formula; symmetry; case; expt.; functional; result
Hf3Zr2N4; C2/m; -; -; DFT-r2SCAN; density of states within about 0.4 eV of the Fermi energy 0.373 states/eV per atom
UPTe; I4/mmm; -; ordered moment 1.44 μB (for U, at liquid helium temperature, by neutron diffraction); rVV10; "density of states within about 0.4 eV of the Fermi energy 1.785 states/eV per atom; spin polarization near the Fermi level 64.71 %; highest spin magnetic moment among all atomic sites 1.415 Bohr magnetons"
YIrAsO; P4/nmm; Rh atom occupying an Ir lattice site (Rh_Ir), site fraction 1/8; -; DFT-r2SCAN; density of states within about 0.4 eV of the Fermi energy 0.302 states/eV per atom
WV2IrO8; Imm2; In substituting for V (site 2 of 2), 1 in 6; -; BLYP; "density of states within about 0.4 eV of the Fermi energy 0.317 states/eV per atom; spin polarization near the Fermi level 70.05 %; total spin moment ms of the cell 6.576 Bohr magnetons; highest spin magnetic moment among all atomic sites 1.562 Bohr magnetons"
Ta₂V₂GaGe; C2/m; -; -; PBEsol+SOC; density of states within about 0.4 eV of the Fermi energy 0.738 states/eV per atom
SrHfZr₂N₄; R3m; Mo atom occupying a Zr lattice site (Mo_Zr) (site 2 of 2), site fraction 1/8; -; DFT-PBEsol; density of states within about 0.4 eV of the Fermi energy 0.230 states/eV per atom
TiNiSi4; C2/m; -; -; BEEF-vdW; density of states within about 0.4 eV of the Fermi energy 0.354 states/eV per atom
Ti₆Al₂P; P6̄2m; neutral Ti-site vacancy (V_Ti) (14-fold site), calculated in a cell of 54 atoms; -; DFT-r2SCAN; density of states within about 0.4 eV of the Fermi energy 0.872 states/eV per atom
NbRh₅Si; P4/mmm; neutral Si-on-Rh antisite defect (Si_Rh) (11-fold site), calculated in a cell of 28 atoms; -; DFT-PBEsol; density of states within about 0.4 eV of the Fermi energy 0.645 states/eV per atom
NbMn₄P₂; P4₂/mnm; -; -; DFT-HSE06; density of states within about 0.4 eV of the Fermi energy 0.590 states/eV per atom
Au₃In₄; C2/m; neutral Au self-interstitial (Auᵢ), calculated in a cell of 28 atoms; -; HISS; density of states within about 0.4 eV of the Fermi energy 0.283 states/eV per atom
AgInSe2; R-3m; Pt substituting for Ag, 1 in 7; -; DFT-r2SCAN; density of states within about 0.4 eV of the Fermi energy 0.258 states/eV per atom